{"compound": "CoNiSi4", "space_group": "Fddd", "system": "neutral Co-site vacancy (V_Co), supercell size: 24 atoms", "method": "DFT (r2SCAN)", "D(E) averaged from about 0.4 eV below to about 0.4 eV above EF [states/eV per atom]": 0.225}
{"compound": "zinc blende GaAs (110) surface", "space_group": "F-43m", "system": "thickness t = 10.0 Å", "method": "DFT (r2SCAN)", "electron affinity (EA) [eV]": 4.11, "lab value": "electron affinity 4 eV ((110) face, disordered oxygen-covered surface, in UHV)"}
{"compound": "WMo3O12", "space_group": "Amm2", "system": "sheet, 1 layer", "method": "DFT (PBE)", "remark": "doubtful", "electron affinity (EA) [eV]": 8.05}
{"compound": "Heusler FeCo2In", "space_group": "Fm-3m", "method": "RPBE", "remark": "doubtful: it includes the strain energy of another functional's geometry", "enthalpy of formation [eV per atom]": 0.11}
{"compound": "hexagonal diamond (C)", "system": "(10-11) slab, 16.4 Å film with H-terminated surfaces", "method": "DFT (PBE)", "electron affinity (EA) [eV]": 0.86}
{"compound": "FeB2", "space_group": "Pnma", "system": "(100) surface, 9.6 Å film", "method": "DFT (r2SCAN)", "theoretical VBM–CBM gap [eV]": 0.00}
{"compound": "Zn4Se3S", "space_group": "Cm", "method": "DFT (PBEsol)", "ΔH_mix relative to ZnSe (P63mc) and ZnS (P63mc) [meV per atom]": 7.973}
{"compound": "Heusler Co2MnSi", "space_group": "Fm-3m", "method": "DFT (PBEsol)", "unit-cell edge length a [Å]": 5.560, "lab value": "a = 5.654 Å (bulk)"}
{"compound": "AsP", "space_group": "C2", "system": "sheet, 3 layers", "method": "PBE+D3(BJ)", "electron affinity (EA) [eV]": 4.24}
{"compound": "orthorhombic WP2", "method": "DFT (PBE)", "cell volume per atom [Å³/atom]": 14.9, "lab value": "volume 14.64 Å³/atom (diffraction)"}
{"compound": "TaMoN2 (10-10) surface", "space_group": "P-3m1", "system": "thickness t = 5.0 Å", "method": "vdW-DF", "remark": "doubtful: it includes the strain energy of another functional's geometry", "surface energy [J/m²]": 1.90}
{"compound": "WC-type NbN (11-20) surface", "system": "thickness t = 5.9 Å", "method": "DFT (r2SCAN)", "work function φ [eV]": 4.10, "lab value": "NbN (phase not stated): work function 3.92 eV"}
{"compound": "α-Ga2O3 (0001) surface", "space_group": "R-3c", "system": "thickness t = 9.0 Å", "method": "DFT (PBE)", "electron affinity (EA) [eV]": 3.95, "lab value": "Ga2O3 (β): electron affinity 4 eV (bulk)"}
{"compound": "HfSnO4", "space_group": "P21/m", "system": "(010) surface, 7.0 Å film", "method": "DFT (PBE)", "electron affinity (EA) [eV]": 4.36}
{"compound": "W2SeTe3", "space_group": "P3m1", "system": "I substituting for Te (site 2 of 3), 1 in 12", "method": "rev-vdW-DF2", "substitution energy [eV]": 0.98}
{"compound": "HfNbSe4", "space_group": "P2/m", "system": "nanosheet, 1-layer slab", "method": "PBE+D3(BJ)", "enthalpy of formation [eV per atom]": -0.92}